With DFT-PBE, we obtain for CuZr (Cm) ((010) biaxial strain, ε = +1.5%) a lattice constant a of 6.638 Å, a lattice constant b of 8.154 Å, a lattice constant c of 5.440 Å, a density of 7.199 g/cm³, a mean distance to the nearest neighbour of 2.646 Å and a shortest distance from Cu to its first shell of neighbours of 2.551 Å. In experiments on unstrained CuZr (amorphous, metallic glass), the density is 7.33 g/cm³.
Calculations on a sheet of ZrSnTe4 with DFT (LDA) yield a lattice constant a of 3.881 Å, a lattice constant b of 7.088 Å, a mean distance to the nearest neighbour of 2.875 Å, a height between the outermost atoms of 3.554 Å, a shortest distance from Zr to its first shell of neighbours of 2.863 Å and a longest distance from Zr to its first shell of neighbours of 2.874 Å.
With DFT-PBEsol, we obtain for InGaAl2N4 (I-4) (at 7.5 GPa) a lattice constant a of 4.507 Å, a lattice constant c of 8.934 Å, a density of 5.390 g/cm³, a mean distance to the nearest neighbour of 1.909 Å, a shortest distance from In to its first shell of neighbours of 2.107 Å and a longest distance from In to its first shell of neighbours of 2.107 Å.
Calculations on Sn₂Cu₅Te₇ (C2) ([001] axis strained uniaxially by -1%) with DFT-PBEsol yield a lattice constant a of 13.50 Å, a lattice constant b of 6.049 Å, a lattice constant c of 9.426 Å, a density of 6.307 g/cm³, a mean distance to the nearest neighbour of 2.568 Å and a shortest distance from Cu to its first shell of neighbours of 2.526 Å. As measured, Sn2Cu5Te7 (C2) has a = 13.549, b = 6.052, c = 9.568 Å (on the paper's own axes).
With DFT-PBE, we obtain for ZrTaCSi (R3m) (pressurized to 4 GPa) a lattice constant a of 3.201 Å, a lattice constant c of 20.00 Å, a density of 8.767 g/cm³, a mean distance to the nearest neighbour of 2.342 Å, a shortest distance from Zr to its first shell of neighbours of 2.280 Å and a longest distance from Zr to its first shell of neighbours of 2.280 Å.
Calculations on W₆MoN₇ (P6̄m2) with DFT-PBEsol yield a lattice constant a of 2.843 Å, a lattice constant c of 20.09 Å, a density of 15.32 g/cm³, a mean distance to the nearest neighbour of 2.170 Å, a shortest distance from N to its first shell of neighbours of 2.139 Å and a longest distance from N to its first shell of neighbours of 2.215 Å.
Calculations on Mg3ZnO4 (C2/m) with DFT-PBEsol yield a lattice constant a of 9.904 Å, a lattice constant b of 2.991 Å, a lattice constant c of 5.174 Å, a density of 4.452 g/cm³, a mean distance to the nearest neighbour of 2.104 Å and a β of the conventional cell of 100.1 °.
Calculations on Sr₂HfZrO₆ (I4/m) ((001) biaxial strain, ε = -1%) with DFT-PBE yield a lattice constant a of 5.739 Å, a lattice constant c of 8.409 Å, a density of 6.486 g/cm³, a mean distance to the nearest neighbour of 2.188 Å, a shortest distance from O to its first shell of neighbours of 2.074 Å and a longest distance from O to its first shell of neighbours of 2.113 Å.
With DFT-PBEsol, we obtain for ZnP₂O₆ (Cc) ([100] axis strained uniaxially by +1%) a lattice constant a of 7.757 Å, a lattice constant b of 7.649 Å, a lattice constant c of 16.41 Å, a density of 3.048 g/cm³, a mean distance to the nearest neighbour of 1.564 Å and a shortest distance from O to its first shell of neighbours of 1.489 Å. Experiment gives ZnP2O6 (Cc) a = 7.635, b = 7.608, c = 16.335 Å (single crystal, 293 K, single-crystal X-ray diffraction, on the paper's own axes). Experiment gives unstrained ZnP2O6 (amorphous) a density of 2.88 g/cm³ (melt-quenched glass).
Calculations on K₂In₂Cr₂O₇ (P3̄m1) with PBE+U yield a lattice constant a of 6.218 Å and a lattice constant c of 9.644 Å.
Calculations on ordered Si₁.₅Ge₁.₅N₄ (Pm) with DFT-PBEsol yield a lattice constant a of 7.815 Å, a lattice constant b of 2.995 Å, a lattice constant c of 7.845 Å, a density of 4.313 g/cm³, a mean distance to the nearest neighbour of 1.762 Å and a β of the conventional cell of 119.7 °.
With DFT-PBE, we obtain for Nd₃CoGaS₇ (P6₃) a lattice constant a of 9.825 Å and a lattice constant c of 6.245 Å. Measurements on it find a = 9.82 Å (powder XRD).